First-principles data

Compound & Space group & System & Theory & Remark & Result & experimental value \\
\hline
Cs2LiInCl6 & Fm-3m & - & AM05 & without LO-TO splitting & highest zone-center phonon frequency 267 cm⁻¹ & Cs2LiInCl6 (R-3m): highest zone-centre phonon 321 cm⁻¹ (powder, Raman) \\
HfTaNb2C4 & Cmmm & at 4.5 gigapascals & r2SCAN meta-GGA & - & lattice constant a 6.352 Å; lattice constant b 8.987 Å; lattice constant c 3.172 Å; density 10.88 g/cm³; mean distance to the nearest neighbour 2.233 Å; shortest distance from Nb to its first shell of neighbours 2.244 Å & - \\
Ti8C5 & R-3m & -0.75% biaxial strain in the (0001) plane & GFN1-xTB (tight binding) & - & energy relative to the unstrained cell 1.336 meV/atom; mean in-plane stress, positive in tension -2.755 GPa & - \\
cubic lead hafnate & Pm-3m & at 5 gigapascals & DFT (PBE) & - & volume 14 Å³ per atom & PbHfO3 (Pbam) at ambient pressure: volume 14.12 Å³/atom (diffraction) \\
ordered Si0.5Ge0.5O2 & P21 & - & rSCAN & - & formation energy -2.4 eV per atom & - \\
Ru3IrO8 & C2/m & - & DFT (PBE) & - & density of states within about 0.4 eV of the Fermi level 0.564 states/eV per atom & - \\
TiHf2NbO8 & Cmm2 & - & r2SCAN meta-GGA & doubtful & density of states within about 0.4 eV of the Fermi level 0.259 states/eV per atom; spin polarisation near the Fermi level 82.57 % & - \\
CuSbF4 & Cmmm & at 4 gigapascals & PET-MAD-S 1.6 (machine-learned potential) & - & volume 14 Å³ per atom & - \\
MnPt6Ni5 & P4/mmm & - & PET-OMat-S (machine-learned potential) & - & formation energy -0.1 eV per atom & - \\
InScO3 & Pm-3m & - & DFT (PBE) & - & Poisson's ratio (Hill average) 0.360; longitudinal speed of sound in a polycrystal 5.838 km/s; transverse speed of sound in a polycrystal 2.729 km/s; elastic Debye temperature 384.9 K & - \\
TiIr2NiSi4 & Pm & - & DFT (PBEsol) & - & density of states within about 0.2 eV of the Fermi level 0.535 states/eV per atom & - \\
Ba2LaNbO6 & C2/m & -3% equibiaxial strain in (100), other strain components zero & PW91 & - & theoretical band gap 3.2 eV & - \\